With DFT-HSE06, we obtain for the titanium oxide TiO2 (space group P6222) a calculated E_gap of 5.06 eV. Experimentally, TiO2 (anatase, I41/amd) has a band gap of 3.2 eV.

With r2SCAN+rVV10, we obtain for ordered Sn0.5Ge0.5Se2 (space group P-3m1) (uniaxial strain ∥ [0001]: -1.2%) a calculated E_gap of 0.23 eV.